Task: estimate the r2SCAN result for Re3Os4N (space group P-6m2).
Answer: calculated electronic band gap 0.0 eV

Q: What does HSE06 give for orthorhombic LiHCO2·H2O (space group Amm2, orthorhombic)?
A: The calculated electronic band gap is 6.5 eV.

Task: estimate the HSE06 result for orthorhombic GeAsP (space group Pmc2_1, orthorhombic).
Answer: calculated electronic band gap 2.0 eV

Q: What does G0W0 with spin-orbit coupling give for orthorhombic TaI2Br2 (space group Immm, orthorhombic)?
A: The calculated electronic band gap is 2.0 eV.

Q: What does r2SCAN give for KIn(OH)4 (space group C2)?
A: The calculated electronic band gap is 3.9 eV.

Q: What does HSE06 give for monoclinic MgHF (space group C2/m, monoclinic)?
A: The calculated electronic band gap is 5.9 eV.

Q: What does HSE06 give for tetragonal AlLuF6 (space group P4_2/mcm, tetragonal)?
A: The calculated electronic band gap is 9.7 eV.

Task: estimate the HSE06 result for CuZnPS4 (space group I-4).
Answer: calculated electronic band gap 3.2 eV

When CuInS2 (I-42d) is measured, the band gap is 1.5 eV (chalcopyrite).
Task: estimate the HSE06 result for chalcopyrite copper indium disulfide.
Answer: calculated electronic band gap 1.2 eV

Q: What does HSE06 give for BaGaGeH (space group P3m1)?
A: The calculated electronic band gap is 0.9 eV.

Experimentally, Cu3NbSe4 (P-43m) has a band gap of 2.14 eV (powder, optical absorption).
Q: What does DD-r2SCANH with spin-orbit coupling give for sulvanite copper niobium selenide (space group P-43m, cubic)?
A: The calculated electronic band gap is 2.5 eV.

Q: What does HSE06 give for rhombohedral SnCuCl3 (space group R3c, rhombohedral)?
A: The calculated electronic band gap is 3.5 eV.

Task: estimate the r2SCAN result for tetragonal MoLaSbO6 (space group P-42_1m, tetragonal).
Answer: calculated electronic band gap 3.4 eV

Task: estimate the HSE06 result for rhombohedral KClF2 (space group R-3m, rhombohedral).
Answer: calculated electronic band gap 5.3 eV

Q: What does r2SCAN+rVV10 give for rhombohedral AuNa3Po2 (space group R-3c, rhombohedral)?
A: The calculated electronic band gap is 1.6 eV.

Measurements on ZnCu2SiTe4 (I-42m) find a band gap of 1.47 eV (stannite, 300 K, direct).
Task: estimate the HSE06 result for stannite ZnCu2SiTe4.
Answer: calculated electronic band gap 1.0 eV

Task: estimate the r2SCAN result for BaAgCuGeS4 (space group I-4).
Answer: calculated electronic band gap 1.2 eV

Q: What does r2SCAN give for orthorhombic dilead silicate (space group Imm2, orthorhombic)?
A: The calculated electronic band gap is 3.5 eV.

When Nb2O5 (amorphous) is measured, the band gap is 3.4 eV.
Q: What does HSE06 give for ζ-niobia?
A: The calculated electronic band gap is 4.1 eV.

Task: estimate the r2SCAN result for K2HfAs6O12 (space group P-3).
Answer: calculated electronic band gap 3.6 eV

Q: What does DD-r2SCANH with spin-orbit coupling give for Ag2TaVO6 (space group R3)?
A: The calculated electronic band gap is 2.7 eV.

Q: What does PBEsol give for trigonal Be2LaCaSi2 (space group P-3m1, trigonal)?
A: The calculated electronic band gap is 0.0 eV.

Task: estimate the DD-r2SCANH with spin-orbit coupling result for Ge2C (space group P42/ncm).
Answer: calculated electronic band gap 1.9 eV

Q: What does r2SCAN+rVV10 give for orthorhombic AuLi2I3 (space group C222, orthorhombic)?
A: The calculated electronic band gap is 2.7 eV.